First-principles data

crystal  space group  case  method  remark  theoretical band gap [eV]  experiment
LaHfNO₂  Pmma, No. 51  under 2.5 GPa  mBJ  -  1.81  LaHfNO2 (Pnma) at ambient pressure: band gap = 3.35 eV
C₆H₈Cl₂N₂Pd  P2/c, No. 13  +1% equibiaxial strain in (010)  HSE06  -  2.90  -
Hf₃NbO₈  Cmmm, No. 65  -  HSE06  -  0.00  -
Nb₃Au₂  I4/mmm, No. 139  -1% equibiaxial strain in (001)  PBEsol  -  0.00  -
MnAu₆Ag₂  C2/m, No. 12  (100) plane strained biaxially by +2.4%, remaining dimensions unchanged  HSE06  -  0.00  -
Mo₃Se₄Te₂  P3m1, No. 156  under 1 GPa  GW (G0W0 from r2SCAN)  -  1.11  -
AgNa₂AsS₄  Pmn2₁, No. 31  -  HSE06  -  2.71  -
Ba₃Mg₃In₂Ga  P6̄2m, No. 189  +1% equibiaxial strain in (112̄0)  PBEsol  -  0.00  -
In₄Al₂NAs₅  P3m1, No. 156  -1% equibiaxial strain in (0001)  PBE0  doubtful: the run may have ended in a false, metastable or unconverged electronic or spin state  0.58  -
SiCP2  Pmn21  -  HSE06  -  0.40  -
Sn₂VMo₂Se₁₀  P3̄m1, No. 164  lattice fixed to that of Sn₂VMo₂S₁₀  rVV10  -  0.00  -
Mg₄Ta₂Pd₃Ir₃  P4/mmm, No. 123  -  HSE12s  -  0.00  -
BaHfTa2O8  P-3m1  -  optPBE-vdW  -  4.52  -
FePdS2  P-6m2  on the lattice of VPdS2  HSE06  -  0.00  -
nickel fluoride  Pa3̄, No. 205  lattice fixed to that of PdF₂  HSE06  -  5.69  unstrained NiF2 (P42/mnm): band gap = 9.0 eV
MgAlInSnO₆  R3, No. 146  -  HSE06  -  4.36  -